With r²SCAN+D3, we obtain for c-BP a clamped-ion dielectric permittivity ε(∞) of 8.74. In experiments on it, the electronic permittivity is 7.8 (300 K). Calculations on monoclinic Mn2Al3Si3O11(OH)3 in P21/m, #11 with AM05 yield a bulk elastic modulus of 132 GPa. Calculations on Cs3Bi2Br9 perovskite with rev-vdW-DF2 yield a formation energy per atom of -1.28 eV per atom. Calculations on alpha-GaF3 with PBE0 yield a unit cell dimension a of 5.081 angstrom and a lattice constant c of 13.089 angstrom. In the lab, it shows a = 5, c = 12.97 Å (VF3 type). With BLYP, we obtain for orthorhombic SiS2 in Ibam (remark: it relaxed far from the starting structure) a V/N of 90.7 Å3/atom. Experiment gives SiS2 (Ibam) a volume of 24.96 Å³/atom (diffraction). With PBEsol, we obtain for D022 NbAl3 a unit cell dimension a of 3.825 angstrom. In the lab, NbAl3 (I4/mmm) shows a = 3.848, c = 8.615 Å (tetragonal). Calculations on YNiSb in F-43m with HSEsol yield a formation energy per atom of -1.12 eV per atom. Calculations on orpiment (As2S3) with LDA yield a V/N of 20.7 Å3/atom. Experiment gives it a volume of 23.38 Å³/atom (diffraction).